First-principles data

| compound | space group | functional | result | measured |
|---|---|---|---|---|
| orthorhombic Cu3AsS4 | - | PBE | length of lattice vector a 7.464 Å; cell parameter along the b axis 6.480 Å; lattice constant c 6.187 Å | a = 7.413, b = 6.44, c = 6.158 Å (diffraction, on the paper's own axes) |
| Sn3Ge4C3 | Cm | MACE-MPA-0 (machine-learned potential) | cell volume per atom 18.6 A^3/atom | - |
| ZrC | P6_3/mmc | r2SCAN | calculated E_g 0.00 eV | - |
| Ge3Sn3P6N2 | P-6 | PBE | electron effective mass m* 0.16 m_e | - |